Simulation summary

SnAuBa [Pnma] by r2SCAN => unit cell dimension a 8.367 angstrom, b 5.019 angstrom, unit-cell parameter c 8.244 angstrom, crystallographic density D_x 8.692 g/cc, mean nearest-neighbour (NN) spacing 3.063 angstrom, average distance from Sn to its 4 nearest neighbors 2.937 angstrom
CuBS2 [I-42d] by r2SCAN => onset of the high-absorption region (α ≥ 10/μm) 3.231 eV, reflectance at 589 nm 25.71 %, optical constant n at 589 nm 3.057, optical extinction coefficient at a wavelength of 589 nm 0.000, optical constant n at 193 nm 2.336, optical extinction coefficient at a wavelength of 193 nm 1.017
Cu2NiCoNbTi [P-3m1], (2,2) superlattice by LDA => average DOS within approximately ±0.4 eV of the Fermi level 0.911 states/eV per atom
B1 zinc telluride by r2SCAN => volume 23.5 A^3/atom; vs expt.: ZnTe (F-43m): volume = 28.08 Å³/atom (diffraction)